First-principles data

Formula & Symmetry & System & measured & Functional & Volume [Å³/atom] \\
\hline
rhombohedral SnC & R3m & - & - & CHGNet 0.3.0 (machine-learned potential) & 16.5 \\
rhombohedral CSi$_5$ & R32 & - & - & Tersoff (force field) & 15.8 \\
hexagonal SrPdAs & P$\bar{6}$m2 & - & - & AM05 & 23.1 \\
tetragonal CrB & I41/amd & at 15 GPa & CrB (Cmcm) at ambient pressure: volume = 8.50 Å³/atom (diffraction) & PBEsol & 7.8 \\
cubic Ru$_5$Ni$_3$ & Im$\bar{3}$m & - & - & AM05 & 12.3 \\
C2HgN2 & I-42d & - & volume = 20.90 Å³/atom (diffraction) & HSE06+D3 & 20.9 \\
tetragonal SrLi$_2$SiTe$_4$ & P$\bar{4}$2$_1$m & - & - & PBEsol & 31.0 \\
orthorhombic FeTi$_2$Si$_2$ & Immm & - & - & PET-OMat-S (machine-learned potential) & 14.0 \\
tetragonal CsLaGe$_2$O$_6$ & P4/mmm & - & - & SevenNet-0 (machine-learned potential) & 12.3 \\
MnFe2Sn3 & Cmmm & - & - & r2SCAN & 18.8 \\
hexagonal NbMoC$_2$ & P$\bar{6}$m2 & - & - & r2SCAN & 10.9 \\
orthorhombic Sc$_3$InGa$_2$N$_6$ & Amm2 & - & - & PET-MAD-S 1.6 (machine-learned potential) & 11.0 \\